Computed values

PBEsol gives ordered Zr$_{0.5}$Ti$_{0.5}$Si$_{2}$ [No. 38] (biaxial ε$_{∥}$ = +0.5%, (001) plane) a density of states within about 0.2 eV of the Fermi level of 0.241 states/eV per atom.
PBEsol gives pre-perovskite PbTiO$_{3}$ [No. 87] a volume of 14 Å³/atom. As measured, it has a volume of 14.65 Å³/atom (293 K, diffraction).
HSEsol predicts that Lu$_{2}$Ge$_{2}$O$_{5}$ [No. 164] has a calculated smallest direct gap of 1.607 eV.
PBEsol gives MoNiSi2 [P4/mmm] a density of 7.048 g/cm³, a mean distance to the nearest neighbour of 2.532 Å, a lattice constant a of 3.999 Å, a lattice constant c of 3.106 Å and a mean distance from the Mo site to its 12 nearest neighbours of 2.630 Å.
PET-OMAD-S (machine-learned potential) gives Cu2TaNbS6 [Pmc21] (+1.6% uniaxial strain along [010], other dimensions held) an energy relative to the unstrained cell of 1.007 meV/atom and a uniaxial stress, positive in tension of 1.019 GPa.
r2SCAN predicts that LuSc$_{2}$N$_{3}$ [No. 71] (+2.4% [001] uniaxial strain, lateral dimensions fixed) has a lowest optical phonon at the zone centre (negative if imaginary) of 161.7 cm⁻¹.
TPSS predicts that gray tin (Sn) has a density of states within about 0.2 eV of the Fermi level of 0.065 states/eV per atom.
mBJ predicts that LiAgCl$_{2}$ [No. 123] has a calculated smallest direct gap of 4.889 eV.
LDA predicts that h-BN [P63/mmc] (-0.5% biaxial strain in the (0001) plane) has an energy relative to the unstrained cell of 1.613 meV/atom and a mean in-plane stress, positive in tension of -5.805 GPa.
TASK gives NiPSe$_{3}$ [No. 146] a net magnetic moment of 0.0 μB/atom.
PET-OMAD-S (machine-learned potential) gives HfSiO$_{4}$ [No. 187] (biaxial ε$_{∥}$ = -1.5%, (0001) plane) an energy relative to the unstrained cell of 4.250 meV/atom and a mean in-plane stress, positive in tension of -1.958 GPa.
LDA predicts that InGa$_{2}$AlO$_{6}$ [No. 146] (biaxial ε$_{∥}$ = -2.4%, (0001) plane) has a calculated band gap of 2.9 eV.